chalcopyrite AgInSe2 [I-42d], +1.5% biaxial strain in the (110) plane by PBEsol => mean atomic volume 28 Å³ per atom; vs measured: unstrained AgInSe2 (I-42d): volume 27.27 Å³/atom (diffraction)
tetragonal BaNi2As2 [#139] by r²SCAN => mean atomic volume 20 Å³ per atom
orthorhombic Al5As3Se3 [#25] by r²SCAN => mean atomic volume 24 Å³ per atom
tetragonal Sr2MnSnO6 [#87], biaxial ε∥ = -2.4%, (001) plane by PET-OMat-S (machine-learned potential) => mean atomic volume 12 Å³ per atom
CdHg5Te6 [P3m1] by LDA => mean atomic volume 34 Å³ per atom
In4P3As [R-3m] by PBEsol => mean atomic volume 21 Å³ per atom
Sn2Si2CGe3 [Amm2] by r²SCAN => mean atomic volume 22 Å³ per atom
Be2ZnCdS4 [Pc] by HSE06 => mean atomic volume 18 Å³ per atom
CdI2-type VI2 by rVV10 => mean atomic volume 32 Å³ per atom
cubic Mg3ZnO4 [#221], P = 10 GPa by SCAN+rVV10 => mean atomic volume 9 Å³ per atom
rhombohedral CdZn2In2O6 [#160], biaxial ε∥ = +1.5%, (11-20) plane by PBEsol => mean atomic volume 14 Å³ per atom
rhombohedral Cs4BeBi2 [#166] by r²SCAN => mean atomic volume 53 Å³ per atom
orthorhombic Ga4NP2Bi [#25] by LDA => mean atomic volume 20 Å³ per atom
Ge5Si [I-4m2] by rSCAN => mean atomic volume 22 Å³ per atom
rhombohedral CaCdZn2Te4 [#160] by LDA => mean atomic volume 32 Å³ per atom
orthorhombic Sn2GePb5 [#35], biaxial ε∥ = +1%, (001) plane by r²SCAN => mean atomic volume 38 Å³ per atom